SevenNet-0 (machine-learned potential) gives Mg2HfGeO6 (R3) an elastic constant C44 of 64.33 GPa, a Poisson's ratio (Hill average) of 0.287, a longitudinal speed of sound in a polycrystal of 6.361 km/s, a transverse speed of sound in a polycrystal of 3.474 km/s and an elastic Debye temperature of 520.0 K.

PBEsol+D3(BJ) predicts that cotunnite-type CaF2 (at 2.5 gigapascals) has a volume of 11.6 Å³/atom. In experiments on CaF2 (Fm-3m) at ambient pressure, the volume is 13.58 Å³/atom (diffraction).

PBE0@PBE gives Sn2GeSiO8 (Cmmm) (-0.5% biaxial strain in the (010) plane) a theoretical band gap of 4.16 eV.

LAK predicts that YTiAl2O6 (R3) has a mean electron effective mass of 4.09 m_e.

DFT (PBEsol) gives MnFe2CoNi8 (Pmm2) (-0.8% (010) biaxial strain) a density of states within about 0.4 eV of the Fermi level of 0.844 states/eV per atom, a spin polarisation near the Fermi level of -35.47 % and a largest spin moment on one atom of 3.131 μB.

DFT (PBEsol) predicts that SiCO4 (P21) has a static dielectric constant of 6.0.

DFT (PBE) gives BaBi2HfO6 (R32) a formation energy of -1.93 eV/atom.

DFT (PBE) predicts that LiVS3 (R3c) has a formation energy of -0.76 eV/atom.